CoAsTe in P21/c, no. 14
functional: r2SCAN
density ρ: 7.85 g cm⁻³
energy above the convex hull of competing phases: 0 meV/atom
E_coh: 3.51 eV atom⁻¹
density of states at the Fermi energy: 0.12 per eV per atom

ZrSr2GeO6 in Fm-3m, no. 225
functional: G0W0 from r2SCAN
calculated difference between the direct and fundamental G0W0 band gaps without excitonic effects: 0.00 eV

B2 HfPt in Pm-3m
functional: r2SCAN
calculated band gap Eg: 0.00 eV

CuAuSnTe3 in Cc
functional: HSE06
V/N: 30.9 Å³ per atom

lutetium copper oxide LuCuO2 in P63/mmc, no. 194
functional: r2SCANh
calculated band gap Eg: 3.59 eV

NaH4BO4 in I41/a, no. 88
functional: HSE06
calculated minimum direct band gap: 7.80 eV

Na2MnO2 in P-1
functional: r2SCAN
calculated minimum direct band gap: 0.85 eV

intermetallic Sc2Be15Al2 in R-3m, no. 166
functional: PBE
net magnetization: 0.00 Bohr magnetons per atom

rubidium sodium beryllium oxide RbNaBe2O3 in Pna21, no. 33
functional: r2SCAN+rVV10
K0: 60 GPa

InAgRb2Cl6 double perovskite in Fm-3m, no. 225
functional: PBE0
bandgap calculated with the PBE0 hybrid functional: 3.03 eV

aluminum chromium fluoride AlCrF5 in C2/m, no. 12
functional: r2SCAN+U+rVV10
V/N: 12.1 Å³ per atom

InSBr in P21/m, no. 11
functional: r2SCAN
electronic part of the relative permittivity at the r²SCAN level: 4.65

LaSrNI2 in Ima2, no. 46
functional: r2SCAN+rVV10
density ρ: 5.12 g cm⁻³
energy above the convex hull of competing phases: 46 meV/atom
E_coh: 4.53 eV atom⁻¹

lanthanum gadolinium fluoride LaGdF6 in P-6m2, no. 187
functional: HSE06
largest local moment: 6.89 μB
saturation magnetic polarisation Js: 0.78 T
energetic preference for ferromagnetism over the lowest-lying alternative ordering: 0.0 meV per magnetic atom

InPS4 in I-4, no. 82
functional: PBE
V/N: 26.2 Å³ per atom
measured: volume 23.87 Å³/atom (diffraction)

MgNiO(OH)F in P3m1
functional: r2SCAN+U
remark: the magnetic order is undecided
net magnetization: 0.11 Bohr magnetons per atom